Cs₃RbGe₂Cl₆Br₂ (Amm2) by evGW0@r²SCAN -> calculated electronic band gap 2.84 eV
MgCoGa₂, (010) film, ~7 Å thick, indexed on the ordered crystal's axes by LDA -> calculated electronic band gap 0.00 eV
LiBaP (P6̄m2), (112̄0)-oriented surface, 13.1 Å slab by HISS -> calculated electronic band gap 1.34 eV
YScInN₃ (Pmmn), (010)-oriented surface, 11.8 Å slab by PBEsol -> calculated electronic band gap 1.09 eV
LaRh₂Si₂N (I4/mmm), (100)-oriented surface, 4.0 Å slab by HSE12s -> calculated electronic band gap 0.00 eV
WMo₄Al (P1̄) by HSE06 -> calculated electronic band gap 0.00 eV
CaPbSn₂Te₃S (C2/m) by HSE06 -> calculated electronic band gap 0.52 eV
Mg₂Pd₅Al (Pbam), (100)-oriented surface, 8.1 Å slab by HISS -> calculated electronic band gap 0.00 eV
CuSnSbSe₃ (P2₁/m), (010)-oriented surface, 8.0 Å slab by HSE06 -> calculated electronic band gap 0.97 eV
Ti₂Nb (I4/mmm), (001)-oriented surface, 13.1 Å slab by PBEsol -> calculated electronic band gap 0.00 eV [lab value: bulk Ti2Nb (phase not stated): band gap 0 eV (a metal, no gap)]
magnesium titanium trioxide (P1̄) by sX-LDA -> calculated electronic band gap 5.26 eV [lab value: MgTiO3 (R-3): band gap 3.7 eV (298 K)]
PdAg₂ (I4/mmm), (001)-oriented surface, 11.8 Å slab by r²SCAN -> calculated electronic band gap 0.00 eV
Pt₂Ni (I4/mmm), (100)-oriented surface, 8.1 Å slab by PBEsol -> calculated electronic band gap 0.00 eV
CaGe₃ (I4/mmm), (101)-oriented surface, 12.6 Å slab by vdW-DF3-opt1 -> calculated electronic band gap 0.00 eV [lab value: bulk CaGe3 (I4/mmm): band gap 0 eV (a metal, no gap)]
YLuO₃ (R3c), (112̄0)-oriented surface, 11.4 Å slab by HSE06 -> calculated electronic band gap 4.64 eV
La₂CrO₆ (C2/c), (001)-oriented surface, 4.0 Å slab by r²SCAN+rVV10 -> calculated electronic band gap 2.76 eV [lab value: bulk La2CrO6 (C2/c): band gap 2.39 eV (powder, diffuse reflectance absorption edge)]
YZrB₄ (P6/mmm), (112̄0)-oriented surface, 8.0 Å slab by HSE06 -> calculated electronic band gap 0.00 eV
InGaAl₂P₄ (I4̄2m), (100)-oriented surface, 8.4 Å slab by PBEsol -> calculated electronic band gap 1.10 eV
Zr₂ZnN (R3̄m) by r²SCAN -> calculated electronic band gap 0.00 eV
BaPdO₃ (C2/m), (010)-oriented surface, 11.3 Å slab by HSE06 -> calculated electronic band gap 2.77 eV
AsP (C2/m), sheet, N = 3 layers by HSE06+D3(BJ) -> calculated electronic band gap 0.95 eV [lab value: bulk AsP (alloy, Cmce): band gap 0.23 eV (FTIR absorption)]
D022 niobium trialuminide (I4/mmm), (100)-oriented surface, 7.6 Å slab by HSE06 -> calculated electronic band gap 0.00 eV [lab value: bulk NbAl3 (phase not stated): band gap 0 eV (metallic, no gap)]
Cu₄TiGeSe₆ (Cm) by HSE06 -> calculated electronic band gap 0.68 eV
Ca₂Rh₂Sb (C2/c) by HISS -> calculated electronic band gap 0.00 eV